- SrAg₂S₂ (#164): LDA (remark: without LO-TO splitting) top optical phonon 271 cm-1
- CsBa2TlI6 (R3): r²SCAN (remark: without LO-TO splitting) top optical phonon 102 cm-1
- MgBe₅S₂Te₄ (#156): r²SCAN (remark: without LO-TO splitting) top optical phonon 610 cm-1
- MgZn₅S₂Se₄ (#8): PBEsol (remark: without LO-TO splitting) top optical phonon 347 cm-1
- Mo₂WSe₆ (#8): rVV10 (remark: without LO-TO splitting) top optical phonon 321 cm-1
- La₂TiO₅ (#63): PET-OMat-S (machine-learned potential) (remark: without LO-TO splitting) top optical phonon 667 cm-1
- LiBa₂NS (#123): LDA (remark: without LO-TO splitting) top optical phonon 575 cm-1
- KAl₂NbO₆ (#12): PBEsol (remark: without LO-TO splitting) top optical phonon 893 cm-1
- Mg₆Al₂N (#225): HSE06 (remark: without LO-TO splitting) top optical phonon 468 cm-1
- GeSnSe₂ (#123): SevenNet-l3i5 (machine-learned potential) (remark: without LO-TO splitting) top optical phonon 97 cm-1
- KHBr₂ (#166), ε = -3.6% along [11̄00], all other strain components zero: PET-OMat-S (machine-learned potential) (remark: without LO-TO splitting) top optical phonon 918 cm-1
- Al₅AsSb₄ (#160), at 6 gigapascals: PET-MAD-S 1.6 (machine-learned potential) (remark: without LO-TO splitting) top optical phonon 391 cm-1
- Ca₂BiSbO₆ (#148), lattice fixed to that of Ba₂BiSbO₆: r²SCAN (remark: without LO-TO splitting) top optical phonon 580 cm-1
- Sc2ZnAl3 (P63/mmc): PET-OMAD-S (machine-learned potential) (remark: without LO-TO splitting) top optical phonon 439 cm-1
- Ca₂Co₃Au (#166): r²SCAN (remark: without LO-TO splitting) top optical phonon 235 cm-1
- wurtzite ZnSe (#186), at 1 gigapascals: PBEsol (remark: without LO-TO splitting) top optical phonon 220 cm-1; vs expt.: ZnSe (zinc blende, F-43m) at ambient pressure: highest zone-centre phonon 205 cm⁻¹ (powder, 300 K, Raman scattering)
- Sn2PbSi5 (P-42m): SevenNet-0 (machine-learned potential) (remark: without LO-TO splitting) top optical phonon 393 cm-1
- Sc₃As₂S (#71): r²SCAN (remark: without LO-TO splitting) top optical phonon 277 cm-1
- Cs₂SbO₃F (#107): PBEsol+D3 (remark: without LO-TO splitting) top optical phonon 666 cm-1
- ZnPbF6 (R-3), +2% uniaxial strain along [1-100]: r²SCAN (remark: without LO-TO splitting) top optical phonon 546 cm-1
- CdHg₂Zn₂Se₅ (#160): r²SCAN (remark: without LO-TO splitting) top optical phonon 224 cm-1
- Ru₂AlP (#123): rev-vdW-DF2 (remark: without LO-TO splitting) top optical phonon 438 cm-1
- InGe (P4/mmm): r²SCAN (remark: without LO-TO splitting) top optical phonon 125 cm-1
- Pt₆CdAg₃ (#6), +0.75% isotropic strain within the (010) plane: PBEsol (remark: without LO-TO splitting) top optical phonon 207 cm-1
- MgAg₂SiTe₄ (#121), -3% isotropic strain within the (100) plane: HSE06 (remark: without LO-TO splitting) top optical phonon 365 cm-1
- Nb₃Au₂ (#139), +1.5% [100] uniaxial strain: PBEsol (remark: without LO-TO splitting) top optical phonon 247 cm-1
- Ba4Cd2Sb3P (Cm), on the lattice of Ba4Zn2Sb3P: r²SCAN (remark: without LO-TO splitting) top optical phonon 245 cm-1
- Ti₄ZnInO₂ (#187), +2.4% biaxial (101̄0) strain at constant perpendicular cell length: PET-OMAD-S (machine-learned potential) (remark: without LO-TO splitting) top optical phonon 487 cm-1
- Ag2InGaTe4 (I-4), at 2 GPa: r²SCAN (remark: without LO-TO splitting) top optical phonon 207 cm-1
- F (#12), at 1.5 gigapascals: PBEsol+D3(BJ) (remark: without LO-TO splitting) top optical phonon 938 cm-1
- NiB (Cmcm), -4.5% uniaxial strain along [010]: HISS (remark: without LO-TO splitting) top optical phonon 843 cm-1
- Li₂CrOCl₅ (#8): PET-OMat-S (machine-learned potential) (remark: without LO-TO splitting) top optical phonon 941 cm-1